First-principles data

According to DFT (PBEsol), Pb2HfZrO6 in Fm-3m has an atomic volume of 14.0 Å³ per atom.

At the non-SCC DFTB (tight binding) level, SiO2 in Ima2 (+1% uniaxial strain along [100]) shows an atomic volume of 16.7 Å³ per atom. In experiments on unstrained SiO2 (P3221), the volume is 12.56 Å³/atom (diffraction).